DFT results

* a free-standing (100) film of 6 cation layers cut from non-polar orthorhombic (Pbcn) HfO2, indexed on a 4.9 × 5.7 × 5.2 Å cell, in-plane lattice relaxed, with areas as cut, bare: HSE06 on r²SCAN+rVV10 geometries (remark: not checked against measurements) surface energy (mean of both faces) 1.85 J/m², energy relative to the bulk monoclinic (P21/c) phase 638.0 meV per cation, energy of the crystal that it was cut from relative to the bulk monoclinic (P21/c) phase 65.5 meV per cation, magnitude of the difference between its faces' vacuum levels 0.00 eV
* gaseous Hf(NH2)2, name: diamidohafnium: PBE0-D3(BJ)//ωB97X-D3(BJ) (remark: not checked against measurements; the spin-orbit correction may lower a closed shell slightly too much; more diffuse functions might bind the anion more) adiabatic electron affinity 0.21 eV
* 2H-tungsten diselenide in P63/mmc, Sr incorporated on the W sublattice (Sr_W), dopant-favourable growth limit, (Δμ_Sr, Δμ_W) = (-4.74, -1.83) eV with respect to the elements: r²SCAN+rVV10 with HSE06 band edges (remark: not converged with the cell's size; not checked against measurements) formation energy with Fermi level at valence band top (charge -1) 5.90 eV, formation energy with Fermi level in mid gap 5.15 eV
* α-alumina in R-3c, W interstitial (W_i), charge +1, spin 1/2, about Ci symmetry, nucleus: Al with 6 O at 1.83 to 1.98 Å, 3.69 Å from the atom with the most spin, mean of 2 alike: PBEsol on HSE06 geometries net spin on the atom (in its Voronoi cell) 0.001 electrons
* polar orthorhombic (Pca21) ZrO2 with Ce on 12.5% of the cation sites, with the dopants filling adjacent cation planes in turn, normal to the polar phase's c axis, stress-free, Zr28Ce4O64 cell, uniform polarization reversal through the tetragonal structure: DFT-LDA (remark: the same calculation in r2SCAN+rVV10 missed its lab check; real films switch at far lower fields) intrinsic coercive field from the path's steepest slope (forward) 7.6 MV/cm, intrinsic coercive field from the path's steepest slope (backward) 7.5 MV/cm
* missing Al atom at the 180° domain boundary on (10-10) in wurtzite-phase AlN, IDB*-type inversion domain wall (zigzag), defect in the -3 charge state, areal defect density 1/185 Å⁻², flat-wall migration: HSE06 on r²SCAN+rVV10 geometries (remark: not checked against measurements) barrier for the same area of wall without the defect 5.947 eV
* wurtzite gallium nitride in P63mc, antisite Ga on the N sublattice (Ga_N), charge +3, spin 1/2, about Cs symmetry, nucleus: N with 4 Ga at 1.93 to 1.96 Å, 2.91 Å from the atom with the most spin, mean of 2 alike: r²SCAN on HSE06 geometries (remark: this charge is never the stable one; in a test radical the isotropic part was over 25% off the all-electron value) isotropic ¹⁴N hyperfine coupling a 27.9 MHz, axial ¹⁴N hyperfine coupling b (A∥ = a + 2b) 5.07 MHz
* aqueous cleavage of the B-O bond of [B(OH)F2-OSiH3]⁻ (a cluster model of borosilicate glass) by F⁻, 3 additional explicit water molecules, 1 M etchant, direct pathway without an adduct, not the lowest path found: DLPNO-CCSD(T)/CBS//B3LYP-D4 plus ωB97M-V/SMD solvation (remark: this method missed its lab check; continuum solvation is poor at so high a charge) Gibbs energy barrier at 25 °C (largest rise from the reactants or any minimum reached first) 156.5 kJ/mol
* the gas-phase reaction Co(CO)2(NO)(NMe3) → Co(CO)2(NO) + NMe3: r²SCAN-D4//PBE0-D3(BJ) (remark: this method missed its lab check; the program warned about an electronic state) bond dissociation enthalpy at 298 K 125.5 kJ/mol
* HfO2:Ca (Pca2₁, 3.12% cation-site substitution, 1.56% of O sites vacant for charge balance), epitaxial constraint: polar phase (001), biaxial strain -2%, orientation of lowest energy for this phase, 1 SQS, Hf31CaO63: DFT-LDA (remark: not checked against measurements) shortest edge of the pseudocubic cell 4.881 Å, middle edge of the pseudocubic cell 5.082 Å, longest edge of the pseudocubic cell 5.207 Å
* the reaction Ru(acac)2* → Ru(CH3C(O)CHC(CH2)O)(acac)* + H* on Ru(10-11), acac: acetylacetonate: optB88-vdW//rev-vdW-DF2 (remark: this method puts whole depositions too far uphill) reaction energy (each species adsorbed separately) -0.67 eV
* Ce-substituted HfO2 with the tetragonal P42/nmc structure and an Ce cation fraction of 6.25%, epitaxial constraint: polar phase (001), biaxial strain -2%, orientation of lowest energy for this phase, 1 SQS, Hf30Ce2O64: GGA-PBEsol (remark: not checked against measurements) mean optical permittivity 5.38
* Ti(OOH)(OH)2-NHTi(OH)3 dissolved in water, before any attack on the bond shown by the dash, its lowest tautomer has a proton moved: B3LYP-D4/C-PCM Ti-N distance (bond to the leaving group) 2.068 Å
* t-ZrO2:Sr (P42/nmc) with 3.12% Sr on the cation sublattice and 1.56% charge-compensating V_O on the O sublattice, epitaxial constraint: polar phase (111), biaxial strain +2%, orientation of lowest energy for this phase, 1 SQS, Zr31SrO63: r²SCAN+rVV10 (remark: the tetragonal cell is distorted, and is tetragonal only on average) volume per cation site 34.41 Å³, mean in-plane stress (positive if tensile) 3.3 GPa
* AlH adsorbed on the Pt(111) surface: optB88-vdW//rev-vdW-DF2 (remark: the same calculation in rev-vdW-DF2 missed its lab check) formation energy (against Al(s) and H2(g)) -2.17 eV
* an O vacancy with added H near the interface of Al2O3 on Si(001), 0.2 Å into the amorphous Al2O3 from interface 1, the upper (001) face of Si against Al2O3: HSE (remark: one site in one model; not checked against measurements) passivation reaction energy (negative if exothermic) exchanging atoms with H2 molecules (Fermi level at mid-gap of Si) 0.44 eV
* aqueous cleavage of the Si-O bond of Si(CH3)3-OSi(OH)3 (a cluster model of a silylated oxide or low-k film) by F⁻ with NH4⁺, explicit solvation by 3 extra waters, 1 molar etchant in preassociated form, associative channel: B3LYP-D4/C-PCM (remark: this method missed its lab check) Gibbs energy rise at 25 °C (between the two points that set ωB97M-V's barrier) 96.1 kJ/mol
* amorphous In-Ga-Zn oxide (In:Ga:Zn = 1:1:2), O atom (bonded to 1 Ga and 3 Zn; 3.74 Å from the defect) at an O vacancy holding one H (charge +1; as H on metal; the missing O was bonded to 1 In, 1 Ga and 2 Zn; nearest metals Zn at 1.6 Å, In at 2.0 Å, Ga at 2.5 Å, Zn at 3.1 Å and Zn at 3.3 Å): LAK on r²SCAN geometries (remark: such values missed their lab check; a learned potential made the glass; includes a lasting rearrangement of the glass) quadrupole coupling C_Q of ¹⁷O -3.92 MHz
* hydrogen transfer from HCN* to the Sc/Si-terminated ScSi(010) surface (c < a < b axis convention) to give CN* and H*: RPBE//rev-vdW-DF2 (remark: not checked against measurements; the program warned about an electronic state) reaction energy (each species adsorbed separately) -0.65 eV
* Si(100)-(2×1), with one H on each dimer atom, etch step (*Si)2(*SiH)SiH + H2O(g) → (*Si)2(*SiH)Si(OH) + H2(g) (H2O replacing H), 1.18 nm² cell: ωB97M-V//r²SCAN+rVV10 with a CCSD(T) cluster correction (remark: not checked against measurements) adsorption energy before reaction (negative if bound) -0.25 eV, reaction energy (from the separated reactants to the separated products) -0.52 eV, reaction energy (from the separated reactants to the adsorbed products, before desorption) -0.61 eV, desorption energy of the gaseous product 0.09 eV
* AlAu4 in P213: r²SCAN lattice constant a 6.978 Å; vs measured: a = 6.923 Å (diffraction)
* bare TiN(100), O atom (bonded to C, and to Ti of the surface; O-C 1.17 Å, O-surface Ti 2.46 Å; one of 3 alike) of intact adsorbed Mo(CO)6, coverage 0.86 per nm²: r²SCAN ΔSCF on r²SCAN+rVV10 geometries (remark: not checked against measurements) core-level O 1s binding-energy shift (relative to O bonded to C in gaseous hexacarbonylmolybdenum, after adding the adsorbate-free surface's work function) -3.67 eV, initial-state part of the O 1s shift (relative to O bonded to C in gaseous hexacarbonylmolybdenum, after adding the adsorbate-free surface's work function) -1.22 eV, final-state (screening) part of the O 1s shift (relative to O bonded to C in gaseous hexacarbonylmolybdenum, after adding the adsorbate-free surface's work function) -2.45 eV
* amorphous SiCN:H with a hydrogen content of 39 at.% (simulation cell Si36N22C28H54), reaction Si-H + H2O → Si-OH + H2 of one molecule with one Si-H bond, one typical bond, r(Si–H) = 1.49 Å, CN(attacked Si) = 1 H + 1 N + 2 C, CN(leaving H) = 1 Si: r²SCAN+rVV10 (remark: this method missed its lab check on reaction energies; the glass is a bond-switching model) free energy of reaction (each gas at 1 bar, with the by-product removed to the gas, 25 °C) -1.00 eV, free energy of reaction (each gas at 1 bar, with the by-product removed to the gas, 400 °C) -0.86 eV, free energy of reaction (each gas at 1 bar, with the by-product removed to the gas, 900 °C) -0.71 eV
* dried amorphous SiO2 with 1.4 × 10¹⁴ free OH/cm² and strained, exposed surface Si, SnCl4 adsorbed, cell footprint 1.45 nm², gas pressure set to 10 Pa: transition-state theory on ωB97M-V//r²SCAN+rVV10 (remark: not checked against measurements; one patch of a glass that a learned potential made; the slab has a lower form) log10 of the equilibrium fractional coverage by the intact molecule, ignoring reactions (250 °C) -5.1
* zinc-blende gallium arsenide, Ni interstitial (Ni_i), charge state q = 0: PBEsol (partly with r²SCAN force constants) + T-matrix and Boltzmann transport (remark: the same calculation in r2SCAN missed its lab check; rough, as an atom is too loosely held to be harmonic) threshold defect concentration (lowering the lattice thermal conductivity at 300 K by 10%) 1e+19 cm⁻³, threshold defect concentration (lowering the lattice thermal conductivity at 300 K by 50%) 2.2e+20 cm⁻³
* amorphous In-Zn oxide (In:Zn = 1:2), In atom (bonded to 5 O at 2.09 to 2.18 Å), defect-free, quenched sample 1: r²SCAN with semicore states (remark: such values missed their lab check, which had only other elements; a learned potential made the glass) quadrupole coupling C_Q of ¹¹⁵In 225 MHz
* gas-phase dissociative ionization e⁻ + SnCl3(StBu) → SnCl3 + StBu⁺ (rearranged) + 2 e⁻: r²SCAN-D4//ωB97X-D3(BJ) (remark: not checked against measurements) thermochemical threshold energy at 0 K 8.92 eV
* amorphous In-Ga-Zn-O (In:Ga:Zn = 4:1:1), O atom (bonded to 2 In, 1 Ga and 1 Zn; 3.34 Å from the defect) at interstitial H (charge -1; as a hydroxyl; nearest metals Zn at 2.3 Å, In at 2.5 Å, In at 2.6 Å, In at 2.6 Å and In at 2.8 Å): LAK on r²SCAN geometries (remark: such values missed their lab check; a learned potential made the glass; it may ionize in a larger cell; metals trap two of the electrons, and in HSE06 such forms are almost never as stable as charge +1) quadrupole coupling C_Q of ¹⁷O -2.07 MHz
* HfZrO4 in Pc, Si on Hf's site, polar orthorhombic phase, Hf and Zr in alternate (001) planes, charge +1, spin 1/2, about C1 symmetry, nucleus: Zr with 7 O at 2.03 to 2.27 Å, 3.73 Å from the atom with the most spin: DD-PBE0 on HSE06 geometries (remark: the isotropic part lacks core polarization) axial ⁹¹Zr hyperfine coupling b (A∥ = a + 2b) -0.40 MHz
* VN(110)/Pca2_1-Hf0.5Zr0.5O2(001)/VN(110) heterostructure under short-circuit boundary conditions, 8 cation planes thick, ordered alloy, rock-salt VN strained to fit the film, single domain, polarization counted from cubic fluorite: RPBE on r²SCAN+rVV10 geometries (remark: the same calculation in r2SCAN+rVV10 missed its lab check; the electrode is strained by up to 6.4%; an electrode reconstructed; an interface reacted; includes any change in the interface's bonding) change in the electron barrier on polarization switching (pointing away from the electrode minus toward it) 0.28 eV
* cleavage of the Si–O bond by aqueous OH⁻ in the SiF3-OSi(OH)F2 cluster model of SiO2, microsolvated by 3 extra waters, 1 mol/L etchant, associative route: LC-ωPBE-D3(BJ)/SMD//B3LYP-D4 (remark: this method missed its lab check; the change with temperature is unreliable) log10 of the Eyring rate per bond in s⁻¹ (80 °C, 1 mol/L of etchant) 3.9
* OH on the 0.5 ML threefold-O (2×1) precovered Mo(110) surface, intact molecule, surface coverage 0.89 nm^-2: r²SCAN+rVV10 shortest bond from adsorbate O to surface Mo 2.10 Å, largest change in O-H bond length on adsorption -0.005 Å